## Y2Mn2Ga2B [C2/m], +0.5% (100) biaxial strain
r2SCAN results
density of electronic states g(E) within roughly 0.2 eV on either side of the Fermi level: 0.586 states/eV per atom
total energy per atom referenced to zero strain: 0.535 meV/atom
average of the two in-plane principal stresses (tension taken as positive): 1.009 GPa

## Ti3Ga [Cmcm], fixed Ti3Pb cell
LDA results
remark: doubtful: the average over energy may be far from the value at the Fermi level itself, and can even change the other way
density of electronic states g(E) within roughly 0.2 eV on either side of the Fermi level: 1.066 states/eV per atom

## Mn3Sn [P6_3/mmc], [0001], [1-100] shear strain component = +1.2%
r2SCAN results
density of electronic states g(E) within roughly 0.2 eV on either side of the Fermi level: 0.793 states/eV per atom
spin polarisation near the Fermi level: -53.64 %
largest on-site spin moment: 3.828 μ_B
measured: unstrained Mn3Sn (P63/mmc): ordered moment 3 μB (for Mn, by neutron diffraction)

## hcp Fe, ε_[1-100] = +1%, uniaxial
PBEsol results
density of electronic states g(E) within roughly 0.2 eV on either side of the Fermi level: 1.174 states/eV per atom
average Fermi velocity: 3.688 10⁵ m/s
total energy per atom referenced to zero strain: 1.628 meV/atom
uniaxial normal stress (compression negative): 5.140 GPa

## Lu4FeCd3 [P4/mmm]
HSE06 results
density of electronic states g(E) within roughly 0.2 eV on either side of the Fermi level: 0.458 states/eV per atom

## Nb3S5Se [P3m1], on the lattice of Re3S5Se
rev-vdW-DF2 results
remark: doubtful: it relaxed to a cell whose proportions differ from the given one's by over 8%
density of electronic states g(E) within roughly 0.2 eV on either side of the Fermi level: 0.894 states/eV per atom

## Co5PtCu [I4mm], [110], [001] shear strain component = +0.75%
r2SCAN results
density of electronic states g(E) within roughly 0.2 eV on either side of the Fermi level: 0.673 states/eV per atom
spin polarisation near the Fermi level: -58.14 %
largest on-site spin moment: 2.059 μ_B
total energy per atom referenced to zero strain: 0.278 meV/atom
shearing stress: 1.011 GPa

## ScCu2Co [P4/mmm], fixed ScIr2Co cell
HSE06 results
density of electronic states g(E) within roughly 0.2 eV on either side of the Fermi level: 0.490 states/eV per atom
spin polarisation near the Fermi level: -13.00 %
largest on-site spin moment: 2.027 μ_B

## In5AsSb4 [Cmmm]
MS-PBEl results
density of electronic states g(E) within roughly 0.2 eV on either side of the Fermi level: 0.477 states/eV per atom

## SnZrS2Se2 [C2/m]
r²SCAN+D3(BJ) results
density of electronic states g(E) within roughly 0.2 eV on either side of the Fermi level: 0.126 states/eV per atom

## In2Ga2N3As [P3m1], under uniaxial strain of +1.6% in the [0001] direction, other dimensions fixed
PBEsol results
density of electronic states g(E) within roughly 0.2 eV on either side of the Fermi level: 0.099 states/eV per atom
total energy per atom referenced to zero strain: 2.475 meV/atom
uniaxial normal stress (compression negative): 3.245 GPa

## Cu3Au-type VPt3, P = 3 GPa
PBEsol results
density of electronic states g(E) within roughly 0.2 eV on either side of the Fermi level: 1.054 states/eV per atom
spin polarisation near the Fermi level: 73.69 %
largest on-site spin moment: 1.382 μ_B
measured: VPt3 (phase not stated) at ambient pressure: ordered moment 1 μB (for V, 1.7 K, atomically ordered)

## CoNiSi2 [P2_1], [010], [001] shear strain component = +1.8%
PBEsol results
density of electronic states g(E) within roughly 0.2 eV on either side of the Fermi level: 0.407 states/eV per atom
total energy per atom referenced to zero strain: 1.116 meV/atom
shearing stress: 1.822 GPa

## Zr2TiWSi4 [Pm], +0.75% biaxial strain in the (001) plane
SCAN results
density of electronic states g(E) within roughly 0.2 eV on either side of the Fermi level: 0.492 states/eV per atom

## Ir7Al3 [C2/m], +2% (010) biaxial strain
PBEsol results
density of electronic states g(E) within roughly 0.2 eV on either side of the Fermi level: 0.649 states/eV per atom
total energy per atom referenced to zero strain: 12.64 meV/atom

## BaAuCdGe2 [I-4m2]
rSCAN results
density of electronic states g(E) within roughly 0.2 eV on either side of the Fermi level: 0.267 states/eV per atom